Relaxed structures from a DFT study of N on O's site in Nb2O5 (C2/c)

They can include metastable forms and reference structures, such as a clean host or a free molecule. Learned potentials proposed many of the starting structures, and made any amorphous part.

A periodic cell (NNb20O49, charge +4, atomic moments summing to 0.8 μB), relaxed in r2SCAN with forces of up to 0.26 eV/Å left:
70
Lattice="6.3972 -7.3394 0.0298 -7.8231 -2.4465 5.3619 -4.9713 -7.3394 -5.4214" pbc="T T T"
Nb -3.438 -11.042 -4.152
Nb -0.658 -13.515 -4.058
O -5.278 -6.906 -4.102
Nb -3.542 -6.064 -4.071
O -1.689 -10.144 -3.463
O -1.721 -15.085 -3.416
O -4.231 -9.488 -3.063
O 2.112 -11.944 -2.869
O -7.119 -10.074 -2.586
O -0.692 -12.529 -2.53
O -0.672 -7.619 -2.516
O -3.197 -11.843 -2.07
O 3.193 -9.362 -2.104
O -3.193 -6.975 -2.08
Nb -4.191 -8.555 -1.507
Nb -1.364 -10.963 -1.385
Nb 2.289 -10.834 -1.442
Nb -7.725 -8.503 -1.399
O -5.971 -7.779 -1.409
Nb -1.42 -6.111 -1.384
Nb -4.17 -13.289 -1.277
O -5.98 -12.644 -1.334
O 0.441 -10.339 -1.309
O 0.369 -5.387 -1.327
Nb 2.083 -6.26 -1.247
O -8.812 -11.881 -0.759
O -2.419 -14.317 -0.738
O -2.418 -9.409 -0.74
O 4.002 -6.979 -0.71
O -2.637 -4.626 -0.642
O -4.942 -10.067 -0.337
O 1.474 -2.795 -0.328
O -4.95 -14.94 -0.246
O 1.512 -7.82 -0.216
O -7.784 -9.523 0.129
O -1.714 -2.246 0.122
O -7.786 -14.413 0.174
O -1.417 -11.932 0.156
O -1.397 -7.07 0.167
O -3.901 -12.561 0.646
O -10.315 -10.127 0.613
O -3.936 -7.705 0.584
O 2.474 -5.315 0.675
O -4.343 -3.219 0.81
N -5.186 -4.283 1.066
O -6.644 -6.758 1.231
Nb -8.413 -11.057 1.308
Nb -4.923 -10.926 1.254
Nb -2.071 -8.632 1.305
Nb -8.494 -6.131 1.299
O -0.282 -4.456 1.339
O -6.665 -11.783 1.352
O -0.333 -9.35 1.404
Nb -2.027 -3.8 1.36
Nb 1.346 -8.393 1.58
Nb -4.828 -6.438 1.608
O -3.129 -10.155 1.991
O -9.534 -7.663 1.954
O -3.131 -5.313 2.037
O -5.654 -4.343 2.282
O -5.648 -9.433 2.421
O 0.64 -6.934 2.472
O -2.173 -7.619 2.844
O -8.502 -5.164 2.845
O -4.704 -6.985 3.423
O -4.664 -2.043 3.359
Nb -2.801 -10.957 4.027
O -1.01 -10.293 4.095
Nb -2.742 -6.095 4.066
Nb -5.589 -3.518 4.247

A periodic cell (NNb20O49, charge +7), relaxed in r2SCAN with forces of up to 0.75 eV/Å left:
70
Lattice="6.3972 -7.3394 0.0298 -7.8231 -2.4465 5.3619 -4.9713 -7.3394 -5.4214" pbc="T T T"
Nb -3.717 -11.17 -4.243
Nb -0.631 -13.388 -4.131
O -5.312 -6.937 -4.133
Nb -3.645 -6.03 -3.958
O -1.608 -10.137 -3.51
O -1.67 -15.092 -3.441
O -4.196 -9.606 -3.1
O 2.111 -11.944 -2.811
O -7.163 -10.129 -2.591
O -0.712 -12.635 -2.458
O -0.611 -7.613 -2.48
O -3.221 -11.936 -2.167
O 3.162 -9.284 -2.066
O -3.159 -7.038 -2.085
Nb -1.455 -10.865 -1.798
Nb -4.175 -8.615 -1.565
O -5.937 -7.819 -1.453
Nb -4.213 -13.475 -1.432
O -6.005 -12.725 -1.433
Nb 2.247 -10.752 -1.365
Nb -7.689 -8.497 -1.406
O 0.355 -10.44 -1.305
Nb -1.404 -6.097 -1.322
O 0.378 -5.409 -1.298
Nb 2.094 -6.335 -1.214
O -2.359 -14.286 -0.761
O -2.413 -9.52 -0.774
O -8.786 -11.815 -0.717
O 3.979 -7.021 -0.661
O -2.665 -4.671 -0.686
O -4.952 -10.089 -0.364
O 1.436 -2.787 -0.332
O -4.876 -14.904 -0.154
O 1.409 -7.866 -0.245
O -1.542 -2.299 0.138
O -7.755 -14.34 0.193
O -7.731 -9.424 0.188
O -1.274 -7.195 0.175
O -3.852 -7.783 0.504
O -3.751 -12.512 0.558
O -1.054 -11.617 0.55
O -4.075 -2.957 0.642
O -10.321 -10.108 0.683
O 2.428 -5.358 0.682
O -6.681 -6.732 1.139
Nb -4.784 -10.943 1.211
O -0.493 -4.558 1.209
N -0.307 -11.054 1.349
Nb -8.301 -10.931 1.297
Nb -2.15 -8.553 1.269
Nb -8.61 -6.272 1.308
Nb -2.296 -3.834 1.345
O -6.576 -11.687 1.403
O -0.304 -9.74 1.361
Nb 1.669 -8.548 1.5
Nb -4.94 -6.842 1.752
O -3.061 -10.167 1.958
O -9.512 -7.742 2.028
O -3.479 -5.366 2.011
O -5.964 -4.316 2.105
O -5.455 -9.051 2.291
O 0.583 -7.223 2.467
O -2.307 -7.604 2.802
O -8.558 -5.21 2.798
O -4.63 -2.127 3.357
O -4.78 -6.951 3.627
O -1 -10.261 4.025
Nb -2.777 -11.015 4.075
Nb -2.82 -6.003 4.053
Nb -5.618 -3.467 4.395

A periodic cell (NNb48O119, charge +7), relaxed in r2SCAN:
168
Lattice="-12.7944 0 -0.0595 -3.5454 7.3394 -10.813 -3.5454 -7.3394 -10.813" pbc="T T T"
O -17.437 -0.354 -21.027
O -7.454 0.442 -20.308
O -10.243 -0.342 -19.625
O -12.809 0.398 -19.119
O -15.613 -0.259 -18.799
O -18.127 0.334 -18.345
O -11.724 -2.025 -18.232
Nb -6.369 -1.228 -17.69
Nb -16.353 1.208 -17.652
Nb -9.913 -1.138 -17.575
O -8.12 -0.437 -17.619
O -14.571 2.026 -17.586
Nb -12.8 1.333 -17.504
O -17.316 -2.083 -17.006
O -10.886 0.482 -16.926
O -17.582 2.684 -16.932
O -7.06 -2.715 -16.463
O -13.411 -0.242 -16.417
O -16.278 0.271 -16.093
O -9.922 -2.1 -16.025
O -5.967 -0.382 -15.717
O -9.629 3.114 -15.697
O -12.422 -2.802 -15.563
O -12.334 2.162 -15.58
O -8.789 0.677 -15.073
Nb -16.986 -1.291 -14.973
O -15.341 2.922 -14.969
Nb -10.603 -3.679 -14.882
Nb -6.98 -3.691 -14.927
O -15.231 -2.03 -14.913
Nb -13.463 -1.308 -14.907
Nb -10.733 1.106 -14.877
Nb -17.175 3.546 -14.947
Nb -13.562 3.691 -14.912
N -8.873 3.715 -14.893
O -8.799 -4.309 -14.812
Nb -7.068 0.418 -14.442
O -11.646 4.538 -14.272
O -5.263 -2.803 -14.241
O -11.624 -0.397 -14.217
O -5.585 2.011 -14.195
O -8.145 3.111 -14.101
O -7.57 -1.535 -13.871
O -14.222 -4.564 -13.77
O -14.156 0.292 -13.799
O -14.184 5.191 -13.794
O -17.08 -5.174 -13.408
O -4.463 -0.234 -13.424
O -10.63 2.146 -13.381
O -17.149 4.562 -13.434
O -10.621 -2.725 -13.326
O -6.813 -4.478 -12.859
O -13.16 -2.072 -12.873
O -13.155 2.825 -12.918
O -6.793 5.256 -12.828
O -6.913 0.502 -12.533
Nb -14.151 1.26 -12.259
O -15.967 2.023 -12.308
Nb -7.79 -6.093 -12.234
Nb -11.379 -6.037 -12.199
O -9.556 -5.38 -12.2
Nb -4.981 -3.652 -12.162
Nb -14.226 -3.594 -12.192
O -16.002 -2.882 -12.245
O -9.583 -0.461 -12.16
Nb -4.95 1.407 -12.223
Nb -11.389 3.706 -12.223
O -9.556 4.434 -12.228
Nb -14.181 6.189 -12.226
Nb -11.367 -1.223 -12.144
Nb -4.947 6.137 -12.13
Nb -7.872 -1.293 -11.968
Nb -7.784 3.945 -11.815
O -12.397 -4.516 -11.558
O -12.386 0.351 -11.565
O -12.372 5.262 -11.561
O -5.977 -2.071 -11.516
O -5.994 2.886 -11.508
O -14.94 -0.266 -11.152
O -14.922 -5.139 -11.054
O -8.562 -2.854 -11.099
O -8.494 2.174 -11.099
O -14.883 4.59 -11.127
O -8.504 7.074 -11.018
O -11.359 -7.049 -10.677
O -4.902 0.377 -10.658
O -11.348 2.725 -10.695
O -4.982 -4.606 -10.612
O -11.333 -2.166 -10.596
O -4.967 5.164 -10.6
O -13.88 -2.781 -10.197
O -13.851 2.063 -10.214
O -7.499 -5.272 -10.145
O -7.5 -0.382 -10.14
O -7.521 4.587 -10.063
Nb -14.894 -1.178 -9.582
Nb -5.554 -1.096 -9.595
Nb -14.844 3.624 -9.587
Nb -14.92 -6.161 -9.536
Nb -5.666 -6.147 -9.455
O -10.363 -4.526 -9.536
Nb -8.637 -3.85 -9.489
Nb -12.158 -3.689 -9.491
O -3.86 -1.988 -9.467
O -10.256 0.47 -9.499
Nb -12.054 1.181 -9.516
Nb -8.503 1.244 -9.509
O -3.844 2.865 -9.456
O -10.282 5.374 -9.483
Nb -12.06 6.094 -9.548
Nb -5.578 3.608 -9.392
Nb -8.577 6.273 -9.38
O -6.635 -2.782 -8.904
O -13.078 4.532 -8.875
O -13.148 -5.232 -8.836
O -13.086 -0.367 -8.849
O -6.674 2.084 -8.833
O -9.214 -2.2 -8.421
O -2.817 0.314 -8.359
O -9.174 2.765 -8.368
O -2.832 5.155 -8.415
O -2.882 -4.651 -8.249
O -5.659 -0.295 -7.96
O -12.043 2.177 -7.992
O -5.695 -5.207 -7.864
O -12.1 -2.742 -7.939
O -5.647 4.619 -7.886
O -14.604 -2.036 -7.564
O -8.187 -4.488 -7.482
O -8.183 0.347 -7.459
O -14.57 2.815 -7.501
Nb -6.401 -3.434 -7.167
Nb -9.219 -1.204 -6.891
Nb -12.729 3.753 -6.877
Nb -2.72 -3.511 -6.839
Nb -12.763 -1.163 -6.797
O -10.996 -0.465 -6.792
Nb -6.375 1.227 -6.762
Nb -2.793 1.305 -6.82
O -4.606 1.966 -6.78
Nb -9.151 3.727 -6.809
O -10.952 4.447 -6.796
O -4.611 -3.026 -6.698
O -7.417 -2.098 -6.187
O -13.814 0.373 -6.162
O -7.377 2.789 -6.114
O -9.929 -2.716 -5.663
O -9.92 2.187 -5.665
O -3.507 -0.327 -5.646
O -12.944 -2.243 -5.318
O -12.763 2.763 -5.293
O -6.272 0.178 -5.248
O -2.668 -2.905 -4.751
O -8.948 -0.337 -4.773
O -2.537 2.095 -4.761
Nb -13.402 1.282 -4.19
O -5.331 -2.334 -4.098
Nb -7.339 -1.142 -4.13
Nb -3.314 -1.136 -4.051
O -11.695 0.453 -4.116
Nb -9.952 1.32 -4.074
O -1.678 -0.369 -3.456
O -8.106 2.099 -3.442
O -4.335 0.201 -2.95
O -7.11 -0.29 -2.559
O -9.612 0.379 -2.071
O -12.428 -0.47 -1.44
O -2.443 0.35 -0.74

A periodic cell (NNb48O119, charge +7), relaxed in r2SCAN with forces of up to 0.12 eV/Å left:
168
Lattice="-12.7944 0 -0.0595 -3.5454 7.3394 -10.813 -3.5454 -7.3394 -10.813" pbc="T T T"
O -17.411 -0.426 -21.037
O -7.391 0.502 -20.224
O -10.213 -0.385 -19.642
O -12.758 0.235 -19.142
O -15.561 -0.433 -18.796
O -18.155 0.378 -18.326
O -11.711 -2.105 -18.24
Nb -16.222 0.994 -17.804
O -14.566 1.973 -17.657
Nb -9.929 -1.219 -17.565
Nb -6.392 -1.207 -17.598
O -8.149 -0.47 -17.607
Nb -12.802 1.173 -17.583
O -17.567 2.963 -17.263
O -17.353 -2.077 -16.967
O -10.962 0.338 -16.934
O -13.518 -0.329 -16.454
O -7.063 -2.765 -16.445
O -16.392 0.321 -16.108
O -9.919 -2.161 -16.006
O -9.934 2.702 -15.992
O -12.444 -2.833 -15.551
O -6.112 -0.299 -15.587
O -12.44 2.044 -15.569
O -8.796 0.543 -14.974
O -15.306 2.902 -15.012
Nb -13.532 3.574 -14.963
O -8.842 -4.441 -14.883
Nb -10.626 -3.711 -14.852
Nb -7.082 -3.666 -14.854
O -15.293 -1.991 -14.903
Nb -13.488 -1.306 -14.898
Nb -17.044 -1.243 -14.95
Nb -10.667 1.113 -14.901
Nb -17.093 3.728 -14.864
Nb -7.021 1 -14.488
O -11.644 4.51 -14.25
O -5.276 -2.796 -14.232
O -11.68 -0.416 -14.247
O -5.3 2.086 -14.248
O -7.835 -2.139 -13.761
O -14.179 0.279 -13.777
O -7.778 2.764 -13.776
O -14.178 5.156 -13.836
O -14.206 -4.649 -13.749
O -16.982 -5.214 -13.4
O -17.117 -0.246 -13.402
O -10.639 2.102 -13.354
O -10.625 -2.758 -13.298
O -16.982 4.58 -13.29
O -6.764 -4.524 -12.85
O -13.18 -2.118 -12.853
O -13.158 2.823 -12.933
O -6.835 0.308 -12.757
O -6.76 5.256 -12.753
Nb -14.117 1.299 -12.271
Nb -11.291 3.673 -12.292
Nb -14.168 6.125 -12.299
Nb -11.351 -6.1 -12.168
Nb -7.783 -6.073 -12.195
O -9.568 -5.369 -12.162
Nb -4.886 -3.764 -12.248
Nb -14.213 -3.703 -12.204
O -15.972 -2.892 -12.185
Nb -11.444 -1.237 -12.192
O -9.645 -0.442 -12.235
O -15.916 2.037 -12.216
O -9.54 4.412 -12.183
Nb -7.997 -1.334 -12.123
Nb -4.835 1.274 -12.114
Nb -7.774 3.612 -12.139
Nb -4.916 6.173 -12.092
O -5.965 -2.112 -11.566
O -12.344 5.233 -11.57
O -12.389 -4.54 -11.501
O -12.426 0.332 -11.541
O -5.958 2.77 -11.534
O -14.986 -0.287 -11.159
O -14.873 4.588 -11.131
O -14.912 -5.155 -10.976
O -8.546 -2.814 -11.039
O -8.493 2.114 -11.027
O -8.468 7.024 -11.048
O -11.37 2.714 -10.7
O -11.348 -7.096 -10.634
O -4.957 -4.604 -10.625
O -11.371 -2.172 -10.617
O -4.904 0.277 -10.582
O -4.931 5.175 -10.574
O -7.499 -0.417 -10.157
O -13.892 2.047 -10.178
O -7.479 -5.282 -10.121
O -13.908 -2.803 -10.148
O -7.446 4.483 -10.13
Nb -5.815 -1.392 -9.791
Nb -14.79 -1.183 -9.644
Nb -14.902 3.646 -9.583
Nb -11.96 5.894 -9.649
Nb -14.794 -6.307 -9.544
Nb -5.632 -6.174 -9.48
O -10.311 -4.488 -9.479
Nb -12.067 -3.721 -9.519
O -10.296 0.444 -9.494
Nb -12.065 1.25 -9.529
O -3.866 2.874 -9.487
O -10.219 5.262 -9.485
Nb -8.409 6.077 -9.506
Nb -8.524 -3.822 -9.436
Nb -8.541 1.2 -9.424
Nb -5.653 3.6 -9.442
O -3.897 -1.902 -9.234
O -6.676 -2.837 -8.865
O -13.062 4.487 -8.885
O -13.112 -5.284 -8.849
O -13.134 -0.397 -8.823
O -6.65 2.006 -8.816
O -9.204 -2.191 -8.368
O -9.192 2.713 -8.317
O -2.793 5.172 -8.337
O -2.689 -4.367 -8.025
O -12.188 -2.726 -7.961
O -2.76 0.009 -8.029
O -12.065 2.164 -7.963
O -5.649 -5.215 -7.911
O -5.628 -0.476 -7.868
O -5.657 4.553 -7.893
O -8.218 -4.565 -7.463
O -8.131 0.328 -7.469
O -14.581 2.814 -7.517
N -14.783 -3.782 -7.273
O -14.795 -2.475 -7.259
Nb -4.093 -1.34 -7.217
Nb -6.451 -3.795 -6.761
Nb -9.104 -1.284 -6.792
Nb -12.614 -1.151 -6.789
Nb -6.438 1.299 -6.769
O -4.542 1.85 -6.831
Nb -12.753 3.732 -6.788
Nb -9.209 3.733 -6.768
O -10.979 4.448 -6.775
O -4.641 -3.025 -6.673
O -10.915 -0.435 -6.747
Nb -2.712 1.432 -6.603
O -7.38 -2.13 -6.142
O -13.779 0.32 -6.117
O -7.38 2.808 -6.096
O -9.925 -2.761 -5.689
O -3.549 -0.431 -5.616
O -9.898 2.156 -5.641
O -12.779 -2.17 -5.272
O -6.353 0.239 -5.285
O -12.809 2.692 -5.297
O -8.86 -0.378 -4.754
O -2.525 2.024 -4.72
O -2.517 -2.825 -4.523
O -5.301 -2.009 -4.059
Nb -7.115 -1.264 -4.057
O -11.661 0.403 -4.087
Nb -13.422 1.065 -4.125
Nb -9.862 1.179 -4.109
Nb -3.536 -1.406 -3.826
O -1.685 -0.389 -3.358
O -8.113 2.075 -3.409
O -4.22 0.303 -2.924
O -7.075 -0.29 -2.523
O -9.585 0.338 -2.053
O -12.388 -0.449 -1.389
O -2.41 0.375 -0.681

A periodic cell (NNb20O49, charge +7), relaxed in r2SCAN with forces of up to 1.22 eV/Å left:
70
Lattice="6.3972 -7.3394 0.0298 -7.8231 -2.4465 5.3619 -4.9713 -7.3394 -5.4214" pbc="T T T"
Nb -3.657 -11.115 -4.191
Nb -0.664 -13.467 -4.056
O -5.31 -6.938 -4.142
Nb -3.607 -6.097 -4.095
O -1.661 -10.123 -3.55
O -1.743 -15.063 -3.394
O -4.201 -9.553 -3.088
O 2.094 -11.917 -2.97
O -7.268 -10.155 -2.63
O -0.674 -7.601 -2.545
O -0.685 -12.594 -2.432
O -3.194 -11.832 -2.123
O 3.15 -9.313 -2.14
O -3.194 -7.009 -2.138
Nb -1.368 -10.79 -1.809
O 0.402 -10.211 -1.566
Nb 2.238 -10.829 -1.538
Nb -4.192 -8.572 -1.535
Nb -7.74 -8.466 -1.487
O -5.967 -7.827 -1.495
O -6.023 -12.661 -1.342
Nb -1.458 -6.13 -1.35
O 0.362 -5.449 -1.3
Nb -4.204 -13.228 -1.242
Nb 2.067 -6.316 -1.128
O -8.825 -11.85 -0.754
O -2.365 -14.245 -0.737
O -2.362 -9.54 -0.723
O 3.993 -7.031 -0.653
O -2.743 -4.668 -0.687
O -4.95 -10.088 -0.39
O 1.416 -2.815 -0.318
O -4.893 -14.899 -0.235
O 1.498 -7.914 -0.221
O -7.788 -9.431 0.11
O -1.957 -2.354 0.13
O -7.806 -14.379 0.232
O -1.386 -7.101 0.178
O -0.501 -11.722 0.392
O -3.858 -7.816 0.469
O -3.713 -12.437 0.597
O -10.329 -10.125 0.59
O -4.83 -3.628 0.564
O 2.413 -5.373 0.715
N -5.915 -4.154 1.046
Nb -8.325 -10.922 1.223
Nb -4.823 -10.83 1.248
O -6.65 -6.792 1.172
O -6.579 -11.638 1.347
Nb -2.055 -8.651 1.315
Nb -8.55 -6.261 1.324
O -0.463 -4.515 1.272
Nb -2.249 -3.947 1.362
O -0.309 -9.311 1.495
Nb 1.308 -8.263 1.652
Nb -4.901 -6.982 1.784
O -3.068 -10.191 2.029
O -9.536 -7.701 1.97
O -3.405 -5.448 2.018
O -5.877 -4.51 2.245
O -5.424 -9.028 2.315
O 0.582 -6.803 2.451
O -2.33 -7.624 2.826
O -8.56 -5.225 2.83
O -4.722 -2.07 3.292
O -4.769 -6.985 3.689
Nb -2.861 -11.05 4.092
Nb -2.821 -6.086 4.081
O -7.447 -3.023 4.085
Nb -5.631 -3.525 4.277

A periodic cell (NNb48O119, charge +7), relaxed in r2SCAN with forces of up to 0.16 eV/Å left:
168
Lattice="-12.7944 0 -0.0595 -3.5454 7.3394 -10.813 -3.5454 -7.3394 -10.813" pbc="T T T"
O -17.441 -0.422 -21.027
O -7.453 0.394 -20.306
O -10.259 -0.337 -19.648
O -12.818 0.373 -19.126
O -15.64 -0.3 -18.792
O -18.161 0.315 -18.35
O -11.743 -2.035 -18.25
Nb -6.384 -1.262 -17.676
Nb -16.375 1.157 -17.671
Nb -9.931 -1.169 -17.583
O -8.129 -0.468 -17.63
O -14.599 1.984 -17.578
Nb -12.813 1.308 -17.516
O -17.33 -2.121 -16.995
O -10.885 0.464 -16.937
O -17.658 2.672 -16.908
O -7.069 -2.73 -16.431
O -13.406 -0.249 -16.409
O -16.301 0.265 -16.087
O -9.94 -2.111 -16.03
O -9.08 2.965 -15.815
O -5.964 -0.421 -15.704
O -12.442 -2.813 -15.572
O -12.285 2.159 -15.605
O -6.994 3.713 -15.615
O -8.795 0.56 -15.063
N -8.068 3.197 -15.123
Nb -16.99 -1.322 -14.966
Nb -10.634 -3.708 -14.887
Nb -6.989 -3.729 -14.906
O -15.23 -2.056 -14.93
Nb -13.475 -1.322 -14.899
Nb -10.715 1.066 -14.889
O -15.261 2.844 -14.914
Nb -17.036 3.4 -14.926
Nb -13.45 3.692 -14.908
O -8.822 -4.297 -14.821
Nb -7.085 0.294 -14.395
O -11.682 4.533 -14.257
O -5.256 -2.83 -14.228
O -11.622 -0.403 -14.207
O -5.477 1.923 -14.193
O -8.019 2.814 -13.936
O -14.221 -4.622 -13.79
O -7.57 -1.587 -13.827
O -14.158 0.273 -13.796
O -14.227 5.154 -13.808
O -17.118 -5.191 -13.38
O -4.451 -0.299 -13.393
O -10.632 2.155 -13.429
O -4.41 4.507 -13.427
O -10.642 -2.74 -13.332
O -13.162 -2.099 -12.885
O -13.137 2.789 -12.889
O -6.873 5.27 -12.945
O -6.849 -4.371 -12.808
O -6.901 0.468 -12.503
Nb -14.15 1.239 -12.254
O -15.963 2.008 -12.31
Nb -11.41 -6.101 -12.186
Nb -14.198 -3.668 -12.24
O -15.974 -2.897 -12.241
O -9.587 -0.492 -12.153
Nb -4.945 1.378 -12.222
Nb -11.377 3.653 -12.206
O -9.558 4.407 -12.244
Nb -14.195 6.122 -12.238
Nb -4.986 6.152 -12.214
O -9.601 -5.324 -12.127
Nb -4.942 -3.626 -12.148
Nb -11.375 -1.258 -12.138
Nb -7.815 -5.876 -12.004
Nb -7.882 -1.324 -11.899
Nb -7.79 3.911 -11.872
O -12.417 -4.547 -11.553
O -12.393 0.31 -11.551
O -12.373 5.221 -11.554
O -5.979 -2.077 -11.485
O -6.009 2.86 -11.54
O -14.948 -0.282 -11.161
O -14.924 -5.203 -11.087
O -8.522 2.166 -11.1
O -14.886 4.543 -11.116
O -8.583 -2.862 -11.03
O -8.535 7.092 -11.043
O -11.392 -7.079 -10.651
O -11.341 2.682 -10.677
O -5.023 5.137 -10.688
O -4.987 -4.632 -10.619
O -11.341 -2.196 -10.58
O -4.906 0.365 -10.635
O -13.895 -2.807 -10.196
O -13.857 2.02 -10.198
O -7.508 -5.237 -10.092
O -7.517 -0.389 -10.116
O -7.538 4.59 -10.125
Nb -14.898 -6.241 -9.584
Nb -14.915 -1.209 -9.601
Nb -5.566 -1.088 -9.567
Nb -14.855 3.58 -9.567
O -10.391 -4.53 -9.478
Nb -12.199 -3.699 -9.484
O -3.875 -2.001 -9.518
O -10.271 0.44 -9.481
Nb -12.072 1.135 -9.492
Nb -8.533 1.259 -9.503
O -3.865 2.847 -9.47
O -10.275 5.344 -9.485
Nb -12.059 6.012 -9.532
Nb -5.636 -6.16 -9.444
Nb -8.705 -3.78 -9.355
Nb -5.588 3.619 -9.441
Nb -8.568 6.269 -9.417
O -6.673 -2.771 -8.873
O -6.698 2.103 -8.855
O -13.089 4.483 -8.871
O -13.19 -5.261 -8.841
O -13.097 -0.417 -8.801
O -2.946 -4.672 -8.364
O -2.835 0.269 -8.354
O -9.21 2.76 -8.369
O -2.838 5.109 -8.396
O -9.228 -2.182 -8.335
O -12.051 2.124 -7.97
O -5.671 -5.208 -7.852
O -12.133 -2.801 -7.901
O -5.681 -0.271 -7.945
O -5.659 4.626 -7.93
O -14.632 -2.1 -7.597
O -8.19 -4.508 -7.463
O -8.217 0.358 -7.458
O -14.581 2.755 -7.482
Nb -6.35 -3.425 -7.153
Nb -2.768 -3.599 -6.959
O -4.587 -2.846 -6.941
Nb -12.833 -1.221 -6.776
Nb -9.214 -1.147 -6.777
Nb -2.824 1.226 -6.793
Nb -6.397 1.283 -6.783
O -4.602 1.963 -6.761
Nb -12.78 3.664 -6.817
Nb -9.202 3.738 -6.81
O -10.997 4.414 -6.799
O -11.045 -0.555 -6.72
O -7.404 -2.157 -6.123
O -13.807 0.331 -6.148
O -7.401 2.834 -6.131
O -9.958 -2.773 -5.671
O -9.924 2.153 -5.668
O -3.485 -0.365 -5.625
O -13.236 -2.331 -5.306
O -12.794 2.697 -5.255
O -6.4 0.296 -5.246
O -8.922 -0.388 -4.792
O -2.546 2.067 -4.74
Nb -7.125 -1.232 -4.076
O -11.71 0.428 -4.086
Nb -13.45 1.177 -4.114
Nb -9.912 1.209 -4.122
O -5.33 -1.896 -4.021
Nb -3.711 -0.837 -3.866
O -1.763 -0.386 -3.408
O -8.129 2.079 -3.442
O -4.366 0.605 -2.952
O -7.113 -0.265 -2.534
O -9.634 0.33 -2.059
O -12.449 -0.521 -1.436
O -2.475 0.352 -0.734

A periodic cell (NNb20O49, charge +6, atomic moments summing to 0.8 μB), relaxed in r2SCAN with forces of up to 0.74 eV/Å left:
70
Lattice="6.3972 -7.3394 0.0298 -7.8231 -2.4465 5.3619 -4.9713 -7.3394 -5.4214" pbc="T T T"
Nb -3.536 -11.012 -4.055
Nb -0.649 -13.584 -4.005
O -5.274 -6.935 -4.045
Nb -3.606 -5.947 -4.011
O -1.762 -15.086 -3.408
O -1.736 -10.127 -3.438
O -4.314 -9.522 -2.979
O 2.068 -11.912 -2.795
O -7.086 -10.029 -2.616
O -0.711 -12.523 -2.523
O -0.684 -7.575 -2.528
O -3.262 -11.878 -2.085
O 3.184 -9.305 -2.105
O -3.196 -6.942 -2.09
Nb -4.295 -13.405 -1.453
Nb -4.189 -8.451 -1.493
O -6.112 -12.732 -1.406
Nb -1.408 -10.982 -1.423
Nb 2.239 -10.741 -1.365
Nb -7.784 -8.504 -1.416
O -6.022 -7.764 -1.385
Nb -1.411 -5.987 -1.432
O 0.387 -5.335 -1.353
O 0.388 -10.311 -1.298
Nb 2.03 -6.261 -0.95
O -2.511 -14.342 -0.782
O -8.887 -11.95 -0.771
O -2.518 -9.437 -0.75
O 3.986 -6.961 -0.673
O -2.559 -4.525 -0.681
O 1.382 -2.776 -0.272
O -5.002 -14.916 -0.239
O 1.45 -7.883 -0.212
O -1.439 -11.938 0.132
O -7.859 -9.554 0.11
O -5.106 -9.638 0.09
O -1.308 -7.046 0.089
O -1.411 -2.038 0.062
O -7.808 -14.458 0.175
O -3.969 -12.529 0.543
O -3.815 -7.502 0.499
O -10.37 -10.112 0.681
O 2.445 -5.3 0.72
O -4.025 -2.961 0.673
O -6.853 -6.924 1.15
Nb -2.024 -8.505 1.165
Nb -8.572 -6.075 1.217
Nb -1.928 -3.45 1.16
O -6.692 -11.81 1.338
Nb -4.938 -11.084 1.29
Nb -8.443 -11.043 1.344
O -0.365 -9.457 1.317
O -0.334 -4.479 1.293
Nb -5.343 -7.919 1.518
Nb 1.344 -8.664 1.551
N -4.541 -4.709 1.584
O -3.214 -9.999 1.976
O -9.584 -7.631 1.959
O -3.38 -5.036 2.002
O -5.535 -4.638 2.26
O 0.612 -7.089 2.416
O -5.803 -9.504 2.551
O -2.166 -7.539 2.733
O -8.548 -5.086 2.755
O -4.738 -7.21 3.219
O -4.665 -2.2 3.307
Nb -2.725 -10.764 3.834
O -0.948 -10.195 3.93
Nb -2.872 -6.212 4.051
Nb -5.611 -3.557 4.421
